According to r2SCAN+D3, cesium metavanadate [Pbcm] has a volume of 18.9 Å3/atom. Experimentally, it has a volume of 19.11 Å³/atom (diffraction).
According to r2SCANh, uraninite (uranium dioxide) has a formation energy per atom of -3.89 eV atom⁻¹. Measurements on it find a formation enthalpy of -270 kcal/mol (298 K).
At the DD-RSH-CAM with spin-orbit coupling level, ThO2 [Fm-3m] (on the r2SCAN structure) shows a computed Eg^dir of 7.36 eV. In experiments on it, the band gap is 5.4 eV (fluorite (cubic), single crystal, spectroscopic ellipsometry).
According to B3LYP, Nd₄InSbS₉ [P4₃2₁2] (geometry: r2SCAN) (remark: 4f levels left out) has a computed Eg^dir of 3.54 eV.